Simulation summary

r²SCAN+rVV10 gives BiTe (P-3m1) a cell volume per atom of 34.9 Å³/atom. Experiment gives BiTe (P-3m1) a volume of 33.94 Å³/atom (diffraction). r²SCAN+U predicts that alpha-Sr2VO4 (I4/mmm) has a cell volume per atom of 13.3 Å³/atom. Measurements on it find a volume of 13.22 Å³/atom (diffraction). r²SCAN gives LaAuO2 (R-3m) a cell volume per atom of 19.4 Å³/atom. r²SCAN predicts that Mo3Ir (Pm-3n) has a cell volume per atom of 15.4 Å³/atom.